Calculated properties

Q: What does r2SCAN0 give for SiH4 (I-43m)?
A: The calculated band gap is 9.27 eV.

Q: What does hybrid DFT (HSE06) give for Cs₄IrS₄ (C2/m, no. 12) (remark: not the ground state)?
A: The calculated band gap is 0.91 eV.

Task: estimate the rev-vdW-DF2 result for elemental selenium (C2/c, no. 15) (at 4 GPa).
Answer: longest distance from Se to its first shell of neighbours 2.477 Å and change in volume -17.83 %

Q: What does DFT (PBEsol) give for B3 magnesium telluride (at 1.5 GPa)?
A: The volume is 32.1 Å³/atom.
When MgTe (P63mc) at ambient pressure is measured, the volume is 32.42 Å³/atom (diffraction).

Task: estimate the DFT (PBEsol) result for MgAu₂SiS₂Se₂ (C2, no. 5).
Answer: calculated smallest direct gap 1.999 eV

Q: What does hybrid DFT (HSE06) give for BaGe₇P₁₀ (P1, no. 1) (on the lattice of BaSi7P10)?
A: The calculated smallest direct gap is 1.347 eV.

Q: What does SG4 give for ZrPd₃Ge₂Si₂ (Pm, no. 6)?
A: The density of states within about 0.2 eV of the Fermi level is 0.362 states/eV per atom.

Task: estimate the WC result for hcp Cu (P63/mmc).
Answer: volume 11.5 Å³/atom
Experimentally, Cu (Fm-3m) has a volume of 11.60 Å³/atom (diffraction).

Task: estimate the rVV10 result for HgVS₂ (Pmc2₁, no. 26) (spins ferromagnetic).
Answer: density of states within about 0.4 eV of the Fermi level 0.467 states/eV per atom, spin polarisation near the Fermi level -28.76 %, shear modulus (Hill average) 15.81 GPa, Young's modulus (Hill average) 42.60 GPa, largest spin moment on one atom 0.550 μB and Poisson's ratio (Hill average) 0.347

Task: estimate the hybrid DFT (HSE06) result for Ba4O2TeSe (Amm2).
Answer: calculated band gap 2.51 eV

Q: What does B3LYP give for TiPtS₂Se₂ (P3̄m1, no. 164) (-1.5% biaxial strain in the (11-20) plane)?
A: The calculated smallest direct gap is 0.623 eV.

Task: estimate the DFT (PBEsol) result for KScSe₂ (P3m1, no. 156) (remark: doubtful: the cell is unstable against strain in DFT).
Answer: elastic constant C11 66.28 GPa, elastic constant C12 23.39 GPa, elastic constant C13 21.32 GPa, elastic constant C33 90.65 GPa and elastic constant C44 -22.86 GPa

Q: What does DFT (PBEsol) give for Ba2YZrO6 (C2/m) (at 15 GPa)?
A: The volume is 14.0 Å³/atom.

Task: estimate the DFT (PBEsol) result for B₃AlP₃As (Pmm2, no. 25) (remark: without LO-TO splitting).
Answer: top optical phonon 735 cm-1

Q: What does GW (G0W0 from PBE) give for sodium octafluorotantalate (C2/c, no. 15) (at 4 GPa)?
A: The calculated smallest direct gap is 9.307 eV.

Q: What does MS-B86bl give for Cu₃SbTe₄ (I4̄2m, no. 121) (+3% biaxial strain in the (001) plane)?
A: The density of states within about 0.2 eV of the Fermi level is 0.343 states/eV per atom.

Q: What does PET-OMAD-S (machine-learned potential) give for HfTaAl (P6₃/mmc, no. 194) (on the lattice of TiTaAl)?
A: The bulk modulus is 191 GPa.

Q: What does PET-OMat-S (machine-learned potential) give for PtNiCu2Al6 (P3m1)?
A: The shear modulus (Hill average) is 69.64 GPa, the Young's modulus (Hill average) is 174.9 GPa, the elastic constant C11 is 206.1 GPa, the elastic constant C12 is 79.05 GPa, the elastic constant C13 is 60.00 GPa and the elastic constant C33 is 268.1 GPa.

Q: What does rVV10 give for C₄O₂Se₄ (P2₁/c, no. 14) (-0.75% biaxial strain in the (010) plane)?
A: The volume is 18.6 Å³/atom.

Task: estimate the r2SCAN+rVV10 result for HfMo5 (Cmmm).
Answer: density of states within about 0.2 eV of the Fermi level 0.445 states/eV per atom

Task: estimate the DD-r2SCANH result for C₄H₁₁NO₂ (P2₁/c, no. 14) (at 3 GPa).
Answer: calculated smallest direct gap 9.274 eV

Q: What does DFT (PBEsol) give for Li₂SnSTe₂ (P3m1, no. 156)?
A: The bulk modulus is 31 GPa.

Q: What does PET-OMat-S (machine-learned potential) give for Ti₃Ru (Fm3̄m, no. 225)?
A: The lowest optical phonon at the zone centre (negative if imaginary) is 152.9 cm⁻¹.

Q: What does DFT (PBEsol) give for Ba₂CoPO₆ (Fm3̄m, no. 225)?
A: The lowest optical phonon at the zone centre (negative if imaginary) is 110.0 cm⁻¹.

Task: estimate the PET-MAD-S 1.6 (machine-learned potential) result for Ca₄P₂BrI (R3̄m, no. 166).
Answer: bulk modulus 36 GPa

Task: estimate the DFT (r2SCAN) result for barium fluorozirconate (Fm3̄m, no. 225) (-0.75% biaxial strain in the (110) plane).
Answer: onset of strong absorption (10 per μm) 8.104 eV, reflectance at 589 nm 2.605 %, refractive index at 589 nm 1.385, extinction coefficient at 589 nm 0.000, refractive index at 193 nm 1.526 and extinction coefficient at 193 nm 0.000

Q: What does SCAN+rVV10 give for USbBi (P4/nmm, no. 129) (+2.4% biaxial strain in the (001) plane)?
A: The net moment is 0.00 μB/atom.

Task: estimate the DFT (PBEsol) result for MgCd₂Zn₃Te₆ (Pmm2, no. 25).
Answer: lowest optical phonon at the zone centre (negative if imaginary) 27.57 cm⁻¹

Q: What does MACE-MPA-0 (machine-learned potential) give for PdIn₂ (I4/mcm, no. 140)?
A: The lowest optical phonon at the zone centre (negative if imaginary) is 65.77 cm⁻¹.

Q: What does MACE-MPA-0 (machine-learned potential) give for PtIn₂ (I4/mcm, no. 140)?
A: The bulk modulus is 87 GPa.

Task: estimate the DFT (PBEsol) result for MoIr₂Co (Ama2, no. 40) (+2% uniaxial strain along [100]).
Answer: volume 13.5 Å³/atom

Task: estimate the DFT (r2SCAN) result for Ca₆HfS₈ (Fm3̄m, no. 225) (+3% uniaxial strain along [111]).
Answer: volume 24.5 Å³/atom